Sc3C2 (C2/m); HISS; density of states N(E) averaged over approximately E_F ± 0.4 eV 0.209 states/eV per atom
Ba2AuP (R3m); DFT-PBEsol (remark: without LO-TO splitting); ω_max(Γ) 202 cm-1
TiNbGe2As2 (P4mm); hybrid DFT (HSE06); density of states N(E) averaged over approximately E_F ± 0.4 eV 0.233 states/eV per atom
KTlS3 (Cmc2_1); BEEF-vdW; formation energy from the elements -0.6 eV per atom
MnRhCoSi (F-43m); DFT-PBEsol; calculated band gap 0.0 eV
HfPdZn2 (F-43m); hybrid DFT (HSE06); lowest zone-centre optic mode frequency (negative when imaginary) 121.3 cm-1
AgCuIn2S4 (I-42m); DFT (r2SCAN); electron effective mass m* 0.08 m0
KCu2As2 (I4/mmm); DFT (r2SCAN); lowest zone-centre optic mode frequency (negative when imaginary) 33.24 cm-1; basal-plane ρ_e-ph at 300 K 22.55 micro-ohm cm; phonon-limited electrical resistivity ρ_c at 300 K 19.03 micro-ohm cm; electron-phonon interaction constant lambda 0.316; electron mean free path at 300 K 9.692 nm
V2Ni (Fmmm), (010) biaxial strain, ε = +2%; MEAM (force field) (remark: doubtful: it relaxed to a cell whose proportions differ from the given one's by over 8%); total energy per atom referenced to zero strain 11.07 meV/atom; ⟨σ_∥⟩ (tension positive) 6.617 GPa
Ca3Bi2Se6 (R-3m); DFT-PBEsol (remark: doubtful: it includes the strain energy of another functional's geometry); formation energy from the elements -1.3 eV per atom
Mo2SSe2Te (Pm), +1% biaxial strain in the (001) plane; HSE06+D3; calculated lowest direct bandgap 1.856 eV; total energy per atom referenced to zero strain 2.713 meV/atom; ⟨σ_∥⟩ (tension positive) 2.191 GPa
VCo (Cmmm); DFT-PBEsol; magnetization M 0.1 μB per atom
Pb4SeS2Te (Cmmm); optB88-vdW (remark: doubtful: it includes the strain energy of another functional's geometry); enthalpy of mixing ΔH_mix from the Cmmm end members Pb4Se3Te and Pb4S3Te 18.62 meV/atom
SrCaAuSb (F-43m); hybrid DFT (HSE06); calculated lowest direct bandgap 0.697 eV; harmonic mean of the directional hole effective masses 0.119 m0
monoclinic tungsten diphosphide, [100] axis strained uniaxially by +1.5%; hybrid DFT (HSE06); cell volume per atom 15 A^3/atom [observed: unstrained WP2 (C2/m): volume = 14.60 Å³/atom (diffraction)]
BaFe2PAs (I4mm), [100] axis strained uniaxially by -0.75%; MS-PBEl; calculated band gap 0.0 eV
ScTaIr2 (Cmmm); rev-vdW-DF2; formation energy from the elements -0.7 eV per atom
CdNbAu2 (P4/mmm); PBEsol+DMFT; largest lasting magnetic moment of any d shell in the paramagnetic regime 0.173 Bohr magnetons; max. d-shell μ_inst 1.778 Bohr magnetons; m*/m_band 1.105
NbRuSi (P-6m2), (10-10) biaxial strain, ε = +3%; rev-vdW-DF2 (remark: without LO-TO splitting); ω_max(Γ) 371 cm-1
Zr2MoAu (Fm-3m); DFT-PBEsol; lowest zone-centre optic mode frequency (negative when imaginary) 125.6 cm-1
Mo3Ni (Pm-3n), using the Ta3Ni cell parameters; HISS; spin polarisation near the Fermi level 6.87 %; maximum local spin moment 0.974 Bohr magnetons
SiO2 (silicon(IV) oxide) (P2_1/c), (001) biaxial strain, ε = -2.4%; optPBE-vdW; total energy per atom referenced to zero strain 2.842 meV/atom; ⟨σ_∥⟩ (tension positive) -1.114 GPa
CdAs2 (I4122), +1.6% uniaxial strain along [001]; PET-OMAD-S (machine-learned potential) (remark: without LO-TO splitting); ω_max(Γ) 245 cm-1
InGa2AlAs4 (Pmm2); rVV10 (remark: doubtful: it includes the strain energy of another functional's geometry); formation energy from the elements -0.3 eV per atom